r²SCAN gives BaSrAg2Au2Sn2Se8 (P2, monoclinic) (-1% equibiaxial strain in (001)) a strain-induced change in total energy of 0.710 meV atom⁻¹ and a mean biaxial stress (tension positive) of -0.390 GPa.
HSEsol gives TiVIr6 (P-6m2, hexagonal) an electronic DOS in a window of about ±0.2 eV centered on the Fermi energy of 0.331 states/eV per atom.
GGA-PBEsol predicts that a 2D sheet of ZrS2 (zirconium disulfide) has an ionisation energy of 6.38 eV.
SevenNet-l3i5 (machine-learned potential) predicts that Ga2SSeTe (Cm, monoclinic) (remark: without LO-TO splitting) has a highest optical phonon frequency at Γ of 295 cm⁻¹.
rev-vdW-DF2 gives BiS2 (bismuth disulfide) (C2/m, monoclinic) a mean atomic volume of 26.6 Å³ per atom.
DFT-LDA gives RuPd5 (C2/m) an electronic DOS in a window of about ±0.2 eV centered on the Fermi energy of 1.606 states/eV per atom.
GW (G0W0@PBE) predicts that Ba2TlPCl2 (P-6m2, hexagonal) (+1.5% equibiaxial strain in (0001)) has a computed smallest direct gap of 1.363 eV.
r²SCAN predicts that NbIrGa5 (P4/mmm, tetragonal) has a mean atomic volume of 16.3 Å³ per atom.
vdW-DF predicts that SrCa3Hf4Sb8 (R-3m) (at 6 GPa) has an electronic DOS in a window of about ±0.4 eV centered on the Fermi energy of 0.227 states/eV per atom.
GGA-PBEsol predicts that W2B3 (Imm2, orthorhombic) (+0.5% equibiaxial strain in (100)) has an electronic DOS in a window of about ±0.2 eV centered on the Fermi energy of 0.262 states/eV per atom, a strain-induced change in total energy of 0.991 meV atom⁻¹ and a mean biaxial stress (tension positive) of 3.409 GPa.
BEEF-vdW gives Ga3BN3P (Cm, monoclinic) (P = 3 GPa) a mean atomic volume of 12.0 Å³ per atom.
r²SCAN predicts that Cd2ZnS2Te (P3m1, trigonal) has a mean atomic volume of 26.4 Å³ per atom.
DFT-LDA predicts that Ni8N (Fm-3m, cubic) (remark: doubtful: it includes the strain energy of another functional's geometry) has a formation energy per atom of -0.01 eV/atom.
GGA-PBEsol predicts that LaCuO3 (R-3c) (+1% uniaxial strain along [11-20]) has a mean atomic volume of 11.3 Å³ per atom. As measured, unstrained LaCuO3 (R-3c) has a volume of 11.54 Å³/atom (diffraction).
r²SCAN predicts that Hg2SnGeP4 (I-4) has an elastic constant C33 of 99.53 GPa, an elastic constant C44 of 49.13 GPa, a Poisson's ratio νH in the Hill approximation of 0.279, a longitudinal acoustic velocity (polycrystalline average) of 4.364 km/s, a transverse acoustic velocity vT in polycrystalline form of 2.417 km/s and a Debye temperature (elastic) of 278.3 K.
GGA-PBEsol predicts that TiPdCuIn (F-43m) has an electronic DOS in a window of about ±0.2 eV centered on the Fermi energy of 0.503 states/eV per atom, a mean Fermi speed of 3.295 10⁵ m/s, a VRH shear modulus G of 36.62 GPa, a VRH-averaged elastic modulus E of 101.6 GPa, an elastic constant C11 of 162.8 GPa and an elastic constant C12 of 143.7 GPa.
HSE predicts that Al3BAs3Sb (Amm2, orthorhombic) (uniaxial [001] strain of -1%) has an a-axis lattice constant of 3.938 Å, a b-axis lattice constant of 7.904 Å, a lattice constant c of 11.14 Å, a theoretical density of 4.196 g/cm³, a mean distance to the closest neighbouring atom of 2.297 Å and a distance from antimony to the closest atom in its first coordination shell of 2.358 Å.
SevenNet-0 (machine-learned potential) gives RbNa2Au3BiP (R3m, rhombohedral) (remark: doubtful: it relaxed to a cell whose proportions differ from the given one's by over 8%) a VRH shear modulus G of 7.10 GPa, a VRH-averaged elastic modulus E of 18.93 GPa, an elastic constant C11 of 33.13 GPa, an elastic constant C12 of 18.67 GPa, an elastic constant C13 of 14.00 GPa and an elastic constant C33 of 19.58 GPa.
r2SCAN+D3(BJ) gives TiP2O6F2 (P-3, trigonal) a computed smallest direct gap of 3.657 eV.
GGA-PBEsol gives Nb2Co8NiGa (P3m1, trigonal) a net magnetic moment μ of 0.30 μB/atom.
mBEEF gives Ti6C5O (C2/m, monoclinic) (remark: doubtful: it includes the strain energy of another functional's geometry) a formation energy per atom of -1.31 eV/atom.
r2SCANh gives BaSrGa2F10 (Imm2, orthorhombic) a computed energy band gap of 7.04 eV.
GGA-PBEsol gives Mn2RuGa3 (P4/mmm, tetragonal) (remark: doubtful: it relaxed to a cell whose proportions differ from the given one's by over 8%) a net magnetic moment μ of 0.00 μB/atom.
r²SCAN predicts that TiNbNiSi3 (Amm2, orthorhombic) has a formation energy per atom of -0.44 eV/atom.